Calculated properties

DFT (PBEsol) predicts that a two-dimensional crystal of iron dibromide (constrained to the FeCl2 lattice) has a density of states within about 0.2 eV of the Fermi level of 0.782 states/eV per atom, a spin polarisation near the Fermi level of -100 % and a largest spin moment on one atom of 3.465 μB.
r²SCAN+SOC predicts that tetragonal zinc tin diphosphide (P-4m2, tetragonal) (remark: without LO-TO splitting) has a top optical phonon of 336 cm⁻¹.
DFT (PBEsol) gives monoclinic dilead trioxide (P21/c, monoclinic) (+1.2% [100] uniaxial strain) (remark: doubtful) a mean electron mass of 1.60 electron masses.
DFT (PBE) predicts that orthorhombic Pt3Fe (Cmmm, orthorhombic) ((001) plane strained biaxially by +4.5%, remaining dimensions unchanged) has a calculated band gap of 0.00 eV.
DFT (PBEsol) predicts that cubic Fe5ZnO8 (F-43m, cubic) (remark: doubtful) has a density of states within about 0.4 eV of the Fermi level of 0.613 states/eV per atom.
DFT (PBEsol) predicts that cubic boron monophosphide (under biaxial strain of -3% in the (001) plane) has a volume of 11.0 Å³ per atom. In experiments on unstrained BP (F-43m), the volume is 11.68 Å³/atom (diffraction).
PET-OMat-S (machine-learned potential) predicts that cubic ordered In0.75Ga0.25P (P-43m, cubic) (under biaxial strain of -2% in the (001) plane) has an energy relative to the unstrained cell of 5.804 meV/atom and a mean in-plane stress, positive in tension of -1.930 GPa.
DFT (PBE) predicts that tetragonal InNaSe (P4/mmm, tetragonal) has a volume of 31.7 Å³ per atom.
DFT (PBE) gives monoclinic Nb6AsP5 (C2, monoclinic) a shortest distance from As to its first shell of neighbours of 2.575 Å and a longest distance from As to its first shell of neighbours of 2.607 Å.
PBEsol+SOC predicts that a two-dimensional crystal of ordered Sb2Se0.5Te2.5 (biaxial strain ε_∥ = +2%) (remark: doubtful: the gap is so narrow that the bands may be crossed or inverted) has a calculated smallest direct gap of 0.534 eV.
DFT (PBEsol) predicts that Sc4AlGaN6 (P4/nmm) (-0.75% biaxial strain in the (100) plane) has a lattice constant c of 25.94 Å, a density of 4.785 g/cm³, a mean distance to the nearest neighbour of 2.108 Å, a shortest distance from Sc to its first shell of neighbours of 2.096 Å, a longest distance from Sc to its first shell of neighbours of 2.288 Å and a strain normal to the (100) plane of 0.360 %.
r²SCAN+rVV10 predicts that trigonal ordered Cd0.5Zn0.5O (P3m1, trigonal) (under biaxial strain of -1.5% in the (0001) plane) has a calculated band gap of 0.32 eV.
PET-OMAD-S (machine-learned potential) gives trigonal SiGe2 (P-3m1, trigonal) a volume of 21.7 Å³ per atom.
PBEsol+D3 predicts that BiI3 (C2/m) has a calculated band gap of 2.13 eV. Experimentally, BiI3 (rhombohedral, R-3) has a band gap of 1.78 eV (indirect).
r2SCAN meta-GGA predicts that Cu2In3Sn (Amm2) (at 3 GPa) has a density of states within about 0.2 eV of the Fermi level of 0.351 states/eV per atom.
DFT (PBEsol) predicts that Li4AgF5 (I4/mmm) has a calculated smallest direct gap of 2.559 eV.
PET-OMAD-S (machine-learned potential) predicts that tetragonal RuPt (P4/mmm, tetragonal) (under biaxial strain of -1.6% in the (001) plane) has an energy relative to the unstrained cell of 11.58 meV/atom and a mean in-plane stress, positive in tension of -8.550 GPa.
GW (G₀W₀@PBE) gives tetragonal InGa2N3 (I-4m2, tetragonal) a calculated band gap of 1.45 eV.
DFT (PBEsol) predicts that orthorhombic Ba4Mg2In2Si3Ge (Fmm2, orthorhombic) (+0.5% [001] uniaxial strain) has a lattice constant a of 9.129 Å, a lattice constant b of 9.868 Å, a lattice constant c of 15.91 Å, a density of 4.563 g/cm³, a mean distance to the nearest neighbour of 2.944 Å and a shortest distance from Ba to its first shell of neighbours of 3.581 Å.
DFT (PBE) predicts that orthorhombic FeGeSi (Ima2, orthorhombic) (alternating spin-up and spin-down (001) planes) has a density of states within about 0.4 eV of the Fermi level of 0.384 states/eV per atom and a largest spin moment on one atom of 1.312 μB.
PBE0@PBE gives tetragonal TaSbO5 (I4mm, tetragonal) (pressurized to 12 GPa) a calculated band gap of 4.51 eV.
DFT (PBEsol) predicts that hexagonal Cs3AgO (P63/mmc, hexagonal) has an energy of formation of -0.61 eV per atom.
r2SCAN meta-GGA predicts that tetragonal Nb5Cu4Si4 (I4/m, tetragonal) (under biaxial strain of +1% in the (001) plane) has a density of states within about 0.4 eV of the Fermi level of 0.326 states/eV per atom.
DFT (PBE) gives monoclinic Sb5As3 (Cm, monoclinic) a density of 6.020 g/cm³, a mean distance to the nearest neighbour of 2.712 Å, a lattice constant a of 9.094 Å, a lattice constant b of 8.316 Å, a lattice constant c of 6.118 Å and a β of the conventional cell of 96.38 °.